DFT results

1. Gd$_{2}$Mg$_{2}$W$_{3}$O$_{14}$ (C2): r²SCAN+U formation energy -2.81 eV per atom
2. MgF$_{2}$ (Im$\bar{3}$m): DFT-PBE volume 32.5 Å³ per atom; vs measured: MgF2 (P42/mnm): volume = 10.87 Å³/atom (diffraction)